Compound, Symmetry, Functional, Result, lab value
Zr4AsP3, "P-3m1, #164", r2SCAN, shear modulus G 81 GPa; Young's modulus (Y) 202 GPa, -
Pt2NaSb2, "P4/nmm, #129", r2SCAN, computed E_gap 0.00 eV, -
InKI4, "I222, #23", r2SCAN, E_form -1.02 eV per atom, -
BaI2, Pnma, r2SCAN+rVV10, volume per atom 47.8 Å^3/atom, volume 42.18 Å³/atom (diffraction)